{"formula": "MoSi2-type Zr₂Cu", "xc": "PBE", "computed band gap [eV]": 0.00, "observed": "band gap = 0 eV (a metal, no gap)"}
{"formula": "β-Sn₂P₂O₇", "xc": "HSE06", "computed band gap [eV]": 4.45}
{"formula": "Zn₃PI₃", "sg": "P3₁", "xc": "HSE06", "computed band gap [eV]": 3.05}
{"formula": "LiSbS₂", "sg": "P2₁/m", "xc": "HSE06", "computed band gap [eV]": 1.02}
{"formula": "cubic Li₃Sb", "xc": "HSE06", "computed band gap [eV]": 1.20, "observed": "band gap = 1.25 eV (β)"}
{"formula": "Li₄Zn₃O₅", "sg": "C2", "xc": "HSE06", "computed band gap [eV]": 3.86}
{"formula": "BiMgI₂", "sg": "R-3m", "xc": "r²SCAN+rVV10", "computed band gap [eV]": 0.93}
{"formula": "MgWO₄", "sg": "C2/m", "xc": "HSE06", "computed band gap [eV]": 4.49, "observed": "MgWO4 (wolframite, monoclinic, P2/c): band gap = 4.06 eV"}
{"formula": "CaMg₄Pb₂Ge", "sg": "P4/mmm", "xc": "r2SCAN", "computed band gap [eV]": 0.00}
{"formula": "PdSeIBr", "sg": "P-1", "xc": "HSE06", "computed band gap [eV]": 1.31}
{"formula": "YSeI", "sg": "Pmmn", "xc": "r²SCAN+rVV10", "computed band gap [eV]": 2.54}
{"formula": "Hg₅Sn₂F₁₂", "sg": "P-1", "xc": "r²SCAN+rVV10", "computed band gap [eV]": 2.17}